We ran MACE-MPA-0 (machine-learned potential) on Pd2AuGaSn [P3m1, no. 156] and found that its volume is 19.1 Å³/atom.
We ran DFT-PBEsol on Mg9InSn2 [P4/mmm, no. 123] and found that its near-Fermi-level density of states (DOS, window half-width ≈ 0.4 eV) is 0.386 states/eV per atom, its Hill shear modulus is 20.21 GPa, its aggregate Young's modulus Y (VRH) is 52.76 GPa, its elastic stiffness constant C11 is 74.41 GPa, its elastic stiffness constant C12 is 32.84 GPa and its elastic stiffness constant C13 is 28.60 GPa.
When Y6Al2C [Fm-3m, no. 225] is calculated with SevenNet-l3i5 (machine-learned potential), the incompressibility is 55 GPa.
When BiTlF6 [R-3] is calculated with DFT-HSE06, the ΔHf is -2.16 eV/atom.
When CaMgSn [P4/nmm] is calculated with DFT-HSE06, the volume is 27.6 Å³/atom. When CaMgSn (Pnma) is measured, the volume is 26.68 Å³/atom (diffraction).
When CdNb2O6 [C2/m, no. 12] is calculated with RS-DDH, the calculated bandgap is 5.46 eV.
We ran DFT-r2SCAN on Li2MgCdAs2 [P-4m2, no. 115] and found that its directional harmonic mean hole mass ⟨1/mh*⟩⁻¹ is 0.234 m_e.
We ran DFT-r2SCAN on CaYPt2 [Fm-3m, no. 225] and found that its ρ(300 K) is 6.6 μΩ cm.
We ran DFT (LDA) on YNiHgSn2 [I-4m2, no. 119] and found that its lowest optical-branch frequency at the BZ center (negative for an imaginary mode) is -51.08 cm-1.
We ran TPSS on VSn [P6/mmm, no. 191] and found that its ΔHf is -0.08 eV/atom.
We ran DFT (LDA) on Ca6Mg2O [Fm-3m] and found that its incompressibility is 33 GPa.
We ran TASK on ScAlO3 [P21/m] (remark: doubtful) and found that its directional harmonic mean hole mass ⟨1/mh*⟩⁻¹ is 2.412 m_e.
We ran vdW-DF2 on Bi2SbS [R-3m] and found that its near-Fermi-level density of states (DOS, window half-width ≈ 0.2 eV) is 0.681 states/eV per atom and its Fermi-surface average of vF is 7.595 10⁵ m/s.
We ran DFT-r2SCAN on GaY2Ag [Fm-3m, no. 225] and found that its mass density is 6.299 g cm⁻³, its mean NN distance is 3.122 Å, its unit cell dimension a is 7.210 Å and its mean Ga-site bond distance (CN = 8) is 3.122 Å.
When LiZn2GaCd [I-4m2, no. 119] is calculated with AM05, the near-Fermi-level density of states (DOS, window half-width ≈ 0.2 eV) is 0.426 states/eV per atom.
When TlF [P4/nmm, no. 129] (under an applied pressure of 1 GPa) is calculated with DFT-HSE06, the calculated bandgap is 3.47 eV.
When B6N5Sb [Pmm2] is calculated with MS0, the near-Fermi-level density of states (DOS, window half-width ≈ 0.4 eV) is 0.105 states/eV per atom.
We ran DFT-r2SCAN on NbAuAl [P-6m2, no. 187] (lattice fixed to that of HfAuAl) and found that its mean NN distance is 2.703 Å and its mean Nb-site bond distance (CN = 14) is 3.036 Å.
We ran MACE-MPA-0+D3(BJ) (machine-learned potential) on KMg4Sb3 [R-3m, no. 166] and found that its volume is 28.9 Å³/atom.
We ran DFT-PBEsol on Tl2MnSnSe4 [I-42m] and found that its calculated bandgap is 0.32 eV.
When Ba2LaTaO6 [C2/m, no. 12] is calculated with DFT-HSE06, the calculated bandgap is 5.12 eV.
When Y2Au2Sn [Immm, no. 71] is calculated with DFT-r2SCAN, the ΔHf is -0.84 eV/atom.
We ran DFT-r2SCAN on Sr5MgS6 [C2/m, no. 12] (+2.4% strain along the [010] axis, no transverse cell relaxation) (remark: without LO-TO splitting) and found that its highest optical phonon frequency at Γ is 259 cm-1.
We ran DFT-PBEsol on AlBSb2 [P-4m2, no. 115] (remark: without LO-TO splitting) and found that its highest optical phonon frequency at Γ is 535 cm-1.